Simulation summary

BiCrO3 (Pm-3m) by HSE06 hybrid DFT -> net spin moment 0.00 μ_B/atom; vs lab value: BiCrO3 (C2/c): saturation moment per atom 0.01 μB (in a saturating field, approximate weak net moment of antiferromagnet, below 120 K)
SnSr2Ba2S5 (P1), P1 ordering, 44% unlike pairs by DFT (PBEsol) -> enthalpy of formation -1.81 eV per atom
hexagonal SnNi3 by optPBE-vdW -> density of states within about 0.2 eV of the Fermi energy 0.573 states/eV per atom
In3CuRh (I4mm) by PET-OMat-S (machine-learned potential) -> enthalpy of formation -0.07 eV per atom
SnLu2Se (R-3m) by DFT (PBEsol) -> volume per atom 24.4 Å3/atom
Al5Ni3PtRu (P4mm) by PET-OMat-S (machine-learned potential) -> elastic constant C44 103.4 GPa, ν (Hill average) 0.314, speed of sound (longitudinal, polycrystalline) 5.820 km s⁻¹, isotropic aggregate VS 3.033 km s⁻¹, θD from the mean sound velocity 430.9 K
AlCaCl5 (C2/c) by HSE06 hybrid DFT (remark: doubtful) -> harmonic mean of the directional hole effective masses 1.960 m_e
ZrNiGe (P4/nmm) by PBEsol+DMFT -> max. long-lived d moment (PM state) 0.116 μ_B, highest instantaneous on-site magnetic moment of the d electrons 1.005 μ_B, mass enhancement m*/m 1.301
Pt5Pd3Cr2 (Pm), FM state by r2SCAN meta-GGA -> net spin moment 0.62 μ_B/atom
Hg3Pb2S4Se (Imm2) by DFT (PBEsol) -> enthalpy of formation -0.20 eV per atom
Te (P21) by WC (remark: doubtful: the gap is so narrow that the bands may be crossed or inverted) -> theoretical electronic band gap 0.14 eV; vs lab value: Te (P3121): band gap 0.34 eV (crystalline Te)
BiZrSrSbO8 (Cm) by r2SCAN meta-GGA -> average electron effective mass 0.34 m_e
ordered Sn0.3Si0.7 (Cm) by HSE06 hybrid DFT -> theoretical electronic band gap 0.77 eV
Rh2PuSi2 (I4/mmm), +1% equibiaxial strain in (100) by HSE06 hybrid DFT (remark: not the ground state) -> theoretical electronic band gap 0.00 eV
RuYPO (P4/nmm) by LDA+SOC -> density of states within about 0.2 eV of the Fermi energy 0.309 states/eV per atom
Pt2V2Se5Te3 (P3m1) by r²SCAN+rVV10 (remark: doubtful: the average over energy may be far from the value at the Fermi level itself, and can even change the other way) -> density of states within about 0.4 eV of the Fermi energy 0.473 states/eV per atom
In2Si2P3Br3, 2D sheet, lattice parameters set to Al2Si2P3Br3 values by mTASK (remark: doubtful) -> conduction band minimum below the vacuum level 3.33 eV
Al2Ga5Sb7 (I-4m2), +2.4% [001] uniaxial strain, lateral dimensions fixed by r2SCAN meta-GGA -> harmonic mean of the directional hole effective masses 0.083 m_e, strain energy 4.265 meV atom⁻¹, uniaxial stress (tension positive) 2.015 GPa
full-Heusler Fe2TiSi by HSEsol -> theoretical electronic band gap 1.90 eV; vs lab value: Fe2TiSi (full Heusler L2_1, Fm-3m): band gap 0.4 eV (film, 300 K, optical absorption)
Nb3Sb2 (R-3m) by MACE-MPA-0 (machine-learned potential) -> enthalpy of formation -0.15 eV per atom
bcc argon (Im-3m), 4 GPa by HSE06+D3 -> theoretical electronic band gap 10.83 eV; vs lab value: Ar (fcc, Fm-3m) at ambient pressure: band gap 14.2 eV
CaSrBa2Te4 (P2/m) by N12 -> bulk elastic modulus 32 GPa
InTlNi4Hf4Sb2 (I-4), lattice parameters set to Hf4Pt4TlInSb2 values by r2SCAN meta-GGA -> average distance from each atom to its closest neighbor 2.729 Å, avg. NN distance at the Ni site (8 neighbors) 2.752 Å
InCuBa2O3S (P4/nmm), [110], [001] shear strain component = +4.5% by DFT (PBEsol) (remark: doubtful: the cells may differ in a second way, such as a distortion that only some of them made, so their differences needn't come from the stated change) -> strain energy 4.803 meV atom⁻¹